When ThO2 [Fm-3m] (at 9 GPa) is calculated with DFT (PBEsol) (remark: without LO-TO splitting), the highest-frequency Γ mode without LO–TO splitting is 478 cm-1. Experimentally, ThO2 (Fm-3m) has a highest zone-centre phonon of 466 cm⁻¹ (by Raman spectroscopy, on a single crystal).
When NaTlTe2 [R-3m] is calculated with BEEF-vdW, the density of states within about 0.2 eV of the Fermi energy is 0.624 states/eV per atom and the avg. Fermi velocity v$_{F}$ is 3.028 10⁵ m/s.